Simulation summary

Calculations on Ge2Si in C2/m, #12 with GW (G₀W₀@PBEsol) yield a computed bandgap energy of 0.87 eV.

With r²SCAN, we obtain for FeVBa2O5 in Cc, #9 a maximum spin magnetic moment on a single atom of 3.760 μB.

When SnSe2 (P-3m1) is measured, the volume is 25.74 Å³/atom (diffraction). With DFT-LDA, we obtain for 1T-SnSe2 a mean atomic volume of 24.5 Å³ per atom.

Measurements on unstrained BN (cubic) find an electronic permittivity of 4.5 (polycrystal, 298 K, hot-pressed compact of crystallites, infrared reflectivity oscillator analysis). Calculations on w-BN in P63mc, #186 (+2% (0001) biaxial strain) with DFT-LDA yield a lowest q = 0 optical phonon frequency ν_opt (minus sign if imaginary) of 473.1 cm^-1 and a one-third of the trace of the high-frequency dielectric tensor of 4.604.

Calculations on a 2D slab of Ga2SeS with HSE yield a computed bandgap energy of 2.96 eV.

With GGA-PBEsol, we obtain for GaScN2 in P3m1, #156 (remark: without LO-TO splitting) a maximum zone-center phonon frequency (no LO-TO splitting) of 617 cm^-1.

Experiment gives SnSSe (alloy, P-3m1) a band gap of 1.59 eV (nanostructure, diffuse reflectance). With PBE0, we obtain for SnSSe in P3m1, #156 a computed bandgap energy of 1.55 eV.

Calculations on ZrGe3O8 in Cmmm, #65 with MACE-MPA-0 (machine-learned potential) yield a mean atomic volume of 10.6 Å³ per atom.

With MACE-MPA-0 (machine-learned potential), we obtain for InAl3 in Pm-3m, #221 (+1.5% (111) biaxial strain) a ΔE vs. the undeformed cell of 1.412 meV per atom and an average in-plane stress (tensile positive) of 0.743 GPa.

Calculations on Al3P2Sb in P3m1, #156 with SevenNet-0 (machine-learned potential) yield a mean atomic volume of 23.3 Å³ per atom.

In experiments on FeAlO3 (orthorhombic, Pna21), the saturation moment per atom is 0.08 μB (powder, approximate, spontaneous magnetization per Fe). Calculations on FeAlO3 in R32 with r²SCAN (remark: not the ground state) yield a net spin moment of 1.00 μ_B/atom.

With revPBE, we obtain for ZrHfPbBaO6 in Pmmm, #47 a computed bandgap energy of 3.46 eV.

Calculations on Zn3CdMg2O6 in P3m1, #156 (-1.2% (11-20) biaxial strain) with r²SCAN+D4 yield an electron effective mass m* of 0.29 m0.

As measured, MoSe2 (P63/mmc) has an electron mass of 0.8 m_e (monolayer). Calculations on 3R-MoSe2 (+1.5% (0001) biaxial strain) with r²SCAN+rVV10 yield an electron effective mass m* of 0.70 m0.

With PET-MAD-S 1.6 (machine-learned potential), we obtain for Sn3SeTe2 in C2/m, #12 (-0.8% axial strain in the [010] direction) a ΔE vs. the undeformed cell of 0.219 meV per atom and a tension-positive uniaxial stress of -0.290 GPa.

With GGA-PBE, we obtain for GaIn5P6 in Pm, #6 an electron effective mass m* of 0.04 m0.

Calculations on HfNb2TiSi8 in Amm2 with MACE-MPA-0 (machine-learned potential) yield a formation energy of -0.50 eV atom⁻¹.

With MACE-MPA-0 (machine-learned potential), we obtain for ZrNbSi2O8 in I-4m2, #119 a compression modulus of 197 GPa.

Calculations on SbGaSe2Te in R3m, #160 with PET-MAD-S 1.6 (machine-learned potential) (remark: doubtful: it includes the strain energy of another functional's geometry) yield a formation energy of -0.32 eV atom⁻¹.

With vdW-DF-cx, we obtain for TiCrN2 in P3m1 a net spin moment of 0.56 μ_B/atom.

When ZnMgO2 (alloy, P63mc) is measured, the band gap is 4.5 eV (film). Calculations on ZnMgO2 in P4/mmm, #123 with GW (G₀W₀@PBE) yield a computed bandgap energy of 3.38 eV.

As measured, unstrained Si3N4 (β, P63/m) has a = 7.61, c = 2.92 Å and a density of 3.1 g/cm³ (ceramic, hot-pressed). Calculations on beta-Si3N4 in P63/m (+3.6% biaxial strain in the (0001) plane) with GGA-PBEsol yield a lattice parameter a of 7.902 angstrom, a unit-cell parameter c of 2.875 angstrom, a ρ of 2.997 g/cc, an average distance from each atom to its closest neighbor of 1.761 angstrom, a shortest center-to-vertex distance in the N coordination polyhedron of 1.758 angstrom and a distance from N to its farthest first-shell neighbor of 1.788 angstrom.

With GGA-PBE, we obtain for Al2NP in R3m, #160 a mean atomic volume of 15.3 Å³ per atom.

Calculations on Ta2O5 in Cmmm, #65 (+1.6% (001) biaxial strain) with GGA-PBE yield a lowest q = 0 optical phonon frequency ν_opt (minus sign if imaginary) of -47.80 cm^-1.